Calculated properties

PBE predicts that Al2 Ga1 N3 (space group #156) has a theoretical direct band gap of 2.781 eV. Measurements on Al2 Ga1 N3 (alloy, P63mc) find a band gap of 4.87 eV (film, optical transmittance and reflectance).
PBEsol gives cobalt aluminide (CoAl) (space group #221) (lattice parameters set to IrAl values) a magnetization M of 0.0 Bohr magnetons per atom.
PBE+U predicts that Co2 K1 Na2 O4 (space group #43) has an atomic volume of 14 Å³ per atom.
Stillinger-Weber (force field) gives Hg4 S5 Zn1 (space group #160) ((10$\bar{1}$0) in-plane biaxial strain of -0.8%) an atomic volume of 24 Å³ per atom.
PBE gives Au4PbSnP4 (space group Amm2) (at 1 GPa) a length of lattice vector a of 11.29 Å, a b lattice parameter of 3.258 Å, a c-axis length of 11.48 Å, a calculated density of 9.733 g/cm3, a mean distance to the closest neighbouring atom of 2.403 Å and a min. Sn–1NN distance of 2.863 Å.
MACE-MPA-0 (machine-learned potential) predicts that RuPdGe (space group P4/nmm) has an atomic volume of 15 Å³ per atom.
PBE gives CoPt2Ni (space group Cm) (remark: doubtful: it includes the strain energy of another functional's geometry) a formation energy from the elements of -0.1 eV/atom.
BLYP gives HfOHCl (space group Pmm2) an atomic volume of 15 Å³ per atom.
r2SCAN gives HZO (HfZrO$_{4}$) (space group #59) ((001) in-plane biaxial strain of -1.5%) an atomic volume of 11 Å³ per atom.
MACE-MPA-0 (machine-learned potential) predicts that As1 B5 N2 P2 (space group #8) (remark: without LO-TO splitting) has a highest optical phonon frequency at Γ of 710 cm^-1.
PET-MAD-S 1.6 (machine-learned potential) predicts that F12 K4 Pd1 Pt1 (space group #166) has a formation energy from the elements of -2.4 eV/atom.
MACE-MPA-0 (machine-learned potential) predicts that rhombohedral LaAlO3 (space group R-3c) (+2.25% uniaxial strain along [11-20], other dimensions held) has an E(ε) − E(0) of 5.846 meV/atom and a stress along the uniaxial loading direction (positive for tension) of 7.421 GPa.
PBE predicts that scandium nitride (ScN) (space group #186) (lattice parameters set to GaN values) has a lowest zone-center optical phonon frequency (negative if imaginary) of 129.9 cm^-1, a direction-averaged optical dielectric constant of 6.724, a n$_{∞}$ (orientational average) of 2.593 and a birefringence (n$_{e}$ − n$_{o}$) of 0.054. In the lab, ScN (Fm-3m) shows an electronic permittivity of 8.3 (film, spectroscopic ellipsometry). In the lab, unstrained ScN (Fm-3m) shows a refractive index of 2.46.
PBE+D3 predicts that an atomically thin sheet of Ge1 Sn1 Te4 has an electronic density of states near the Fermi level (within about 0.2 eV) of 0.660 states/eV per atom.
r2SCAN predicts that h-magnesium oxide (from an initial WZ structure) has a theoretical E$_{gap}$ of 4.2 eV. When MgO (rock-salt, Fm-3m) is measured, the band gap is 7.8 eV (approximate).
r2SCAN gives β1-PdZn an atomic volume of 14 Å³ per atom. As measured, PdZn (P4/mmm) has a volume of 14.06 Å³/atom (diffraction).
PBEsol predicts that Ta3VO10 (space group Pm) (at 5 GPa) has a theoretical direct band gap of 1.691 eV.
PBEsol gives Mo1 N2 O2 Ti1 (space group #12) ((010) in-plane biaxial strain of +0.5%) an atomic volume of 12 Å³ per atom.
HSE06@PBE gives alpha-gallium oxide a theoretical E$_{gap}$ of 4.4 eV. Experimentally, it has a band gap of 5.1 eV (α, corundum).
PET-OMat-S+D3(BJ) (machine-learned potential) gives Fe1 N1 Na1 (space group #186) ((10$\bar{1}$0) in-plane biaxial strain of +0.5%) an E(ε) − E(0) of 0.375 meV/atom and an avg. in-plane stress (+ = tension) of 0.781 GPa.
PBE gives titanium nitride (TiN) (+1.5% [001] uniaxial strain) (remark: without LO-TO splitting) a highest optical phonon frequency at Γ of 510 cm^-1.
PET-MAD-S 1.6 (machine-learned potential) gives Au4 P3 Pb2 Sb1 (space group #8) (+1% [100] uniaxial strain) an atomic volume of 24 Å³ per atom.
PBE predicts that Au1 Bi1 Cu1 Sn1 (space group #10) (-1.6% [010] uniaxial strain) (remark: doubtful) has a stress along the uniaxial loading direction (positive for tension) of -0.698 GPa.
PBE predicts that Zr2Al3C4 (space group P63/mmc) has an electronic density of states near the Fermi level (within about 0.4 eV) of 0.113 states/eV per atom.
PBE+U gives CdFe4O7 (space group C2/c) a magnetization M of 0.0 Bohr magnetons per atom.
HSEsol predicts that Al1 Cu2 Ga1 O4 (space group #164) ((0001) in-plane biaxial strain of +2%) has a theoretical E$_{gap}$ of 2.7 eV. Experiment gives unstrained CuAl0.5Ga0.5O2 (alloy, R-3m) a band gap of 2.84 eV (optical absorption).
PBEsol predicts that NbRu2Co (space group P4/mmm) (remark: without LO-TO splitting) has a highest optical phonon frequency at Γ of 231 cm^-1.
PBE gives rock-salt HfN (space group Fm-3m) an atomic volume of 12 Å³ per atom. In the lab, it shows a volume of 11.53 Å³/atom (diffraction).
LDA predicts that S4 Sn1 Ta1 (space group #187) (remark: doubtful: it includes the strain energy of another functional's geometry) has a formation energy from the elements of -0.7 eV/atom.
MEAM (force field) predicts that Al2 Co1 Ni1 (space group #123) (+4.5% [100]/[001] shear strain) has an E(ε) − E(0) of 9.340 meV/atom and a tangential stress of 5.633 GPa.
r2SCAN predicts that Mn3InC (space group Pm-3m) (spins alternating (111) planes) has a theoretical E$_{gap}$ of 0.0 eV.
PBEsol predicts that Cu1 I6 K2 Pb1 (space group #225) has an atomic volume of 39 Å³ per atom.